Q: What does PBE+D3(BJ) give for WMoS2Te2 (space group Pm)?
A: The electronic DOS in a window of about ±0.4 eV centered on the Fermi energy is 0.313 states/eV per atom.

Task: estimate the PBE+D3(BJ) result for RbPb2I5 (space group I4/mcm, tetragonal) (+0.75% isotropic strain within the (110) plane).
Answer: atomic volume 39.4 Å³ per atom

Task: estimate the PET-OMAD-S (machine-learned potential) result for PbBi (space group P4/mmm).
Answer: atomic volume 30.2 Å³ per atom

Task: estimate the MACE-MPA-0 (machine-learned potential) result for ZrNbN2 (space group P-6m2, hexagonal) (-0.5% isotropic strain within the (0001) plane).
Answer: minimum optical phonon frequency ω_min at the Γ point (imaginary modes negative) 172.8 cm⁻¹

Task: estimate the DFT-PBEsol result for an isolated sheet of Sb2AsPSe8 (remark: doubtful: the gap is so narrow that the bands may be inverted).
Answer: electron effective mass 0.27 m_0

Task: estimate the rev-vdW-DF2 result for Ti2Ag (space group I4/mmm, tetragonal) (+2% isotropic strain within the (001) plane).
Answer: electronic DOS in a window of about ±0.2 eV centered on the Fermi energy 0.613 states/eV per atom and Fermi-surface average of vF 3.614 10⁵ m/s

Task: estimate the RPBE result for Pb2ZrHfO6 (space group R3m, rhombohedral).
Answer: structural energy difference relative to the P4/mmm form -41.18 meV atom⁻¹

Task: estimate the SevenNet-0 (machine-learned potential) result for Sn2PbSi (space group R3m, rhombohedral) (remark: doubtful: it relaxed to a cell whose proportions differ from the given one's by over 8%).
Answer: formation energy 0.24 eV/atom

Q: What does DFT-PBE give for In2CoNiBi2 (space group R3m, rhombohedral) (ε_[0001] = +1.5%, uniaxial)?
A: The calculated band gap is 0.00 eV.

Task: estimate the WC result for CsAgF3 (space group I4/mcm, tetragonal).
Answer: atomic volume 17.3 Å³ per atom
As measured, it has a volume of 17.94 Å³/atom (diffraction).

Q: What does PBE+U give for Sr2MnO3 (space group C2/c, monoclinic)?
A: The calculated E_CBM − E_VBM over the mesh k-points only (may exceed the true Eg, taken as 0 if below 0.1 eV) is 2.09 eV.

Q: What does LAK give for Sn (space group Pm-3m, cubic)?
A: The electronic DOS in a window of about ±0.4 eV centered on the Fermi energy is 0.584 states/eV per atom.

Task: estimate the DFT-PBE result for Cs4V2S5 (space group Cm, monoclinic) (-2.4% isotropic strain within the (010) plane).
Answer: magnetization M 0.36 μ_B/atom

Q: What does DFT (r2SCAN) give for PtSn4 (space group Ccce, orthorhombic)?
A: The longest Sn bond length in the first coordination shell is 3.050 angstrom.

Task: estimate the DFT-PBEsol result for Ag2In2Si (space group Cm, monoclinic) (pressure: 8 GPa).
Answer: atomic volume 17.7 Å³ per atom

Q: What does DFT-PBEsol give for Ba2FeNbO6 (space group P4/mmm, tetragonal) (-3% isotropic strain within the (110) plane) (remark: not the ground state)?
A: The a is 3.972 angstrom, the lattice parameter c is 8.013 angstrom, the crystal density is 6.829 g/cm3, the mean nearest-neighbour (NN) spacing is 2.120 angstrom, the shortest O–neighbor distance in the first coordination shell is 1.949 angstrom and the longest O bond length in the first coordination shell is 2.058 angstrom.

Task: estimate the MACE-MPA-0 (machine-learned potential) result for In6Sn (space group C2/m) (remark: doubtful: it relaxed to a cell whose proportions differ from the given one's by over 8%).
Answer: minimum optical phonon frequency ω_min at the Γ point (imaginary modes negative) 12.77 cm⁻¹

Q: What does DFT (r2SCAN) give for CsRbZrF6 (space group P-3m1, trigonal) (ε_[1-100] = +0.75%, uniaxial)?
A: The average transverse strain is -0.247 %.

Task: estimate the HSE03 result for a sheet of InSbSTe2.
Answer: calculated minimum vertical band gap 1.268 eV

Q: What does HSE06@PBE give for In2AlBP4 (space group Cm, monoclinic)?
A: The calculated band gap is 0.89 eV.

Task: estimate the PBE0@PBE result for IrSb3 (space group Im-3, cubic) (ε_[111] = -0.8%, uniaxial) (remark: doubtful: the smearing may have much effect on the result).
Answer: calculated minimum vertical band gap 1.142 eV

Q: What does DFT-PBEsol give for TaNb2C3 (space group P-6m2, hexagonal)?
A: The electronic DOS in a window of about ±0.4 eV centered on the Fermi energy is 0.424 states/eV per atom.

Q: What does MS2 give for HfTaSnS6 (space group P3m1) (at 1 GPa)?
A: The electronic DOS in a window of about ±0.2 eV centered on the Fermi energy is 0.246 states/eV per atom.

Q: What does PBE+D3(BJ) give for SnZnO2 (space group P4mm, tetragonal)?
A: The formation energy is -1.13 eV/atom.

Q: What does PBE+U give for Eu2SmPt7Sb4 (space group C2/m, monoclinic)?
A: The atomic volume is 21.9 Å³ per atom.

Q: What does LDA+U give for Mn2ZrWO8 (space group Amm2, orthorhombic)?
A: The magnetization M is 0.67 μ_B/atom.

Task: estimate the DFT-PBEsol result for ZrSiC2 (space group P3m1, trigonal) (remark: doubtful: the gap is so narrow that the bands may be inverted).
Answer: hole conductivity effective mass (directional harmonic mean) 0.231 m_0

Task: estimate the DFT (LDA) result for Ge4SiC3 (space group P3m1) (remark: doubtful: it includes the strain energy of another functional's geometry).
Answer: formation energy 0.77 eV/atom

Task: estimate the RPBE result for In2GaNAs2 (space group P3m1, trigonal).
Answer: atomic volume 24.1 Å³ per atom

Q: What does GFN1-xTB (tight binding) give for SnGeSi6 (space group R3m) (+3.6% biaxial strain in the (0001) plane)?
A: The atomic volume is 24.3 Å³ per atom.

Q: What does GW (G0W0@LDA) give for Al3PAs2 (space group P3m1, trigonal)?
A: The calculated minimum vertical band gap is 2.591 eV.

Task: estimate the DFT-PBE result for TaWSSe3 (space group Pm, monoclinic) (uniaxial [100] strain of +3%, laterally clamped).
Answer: calculated band gap 0.00 eV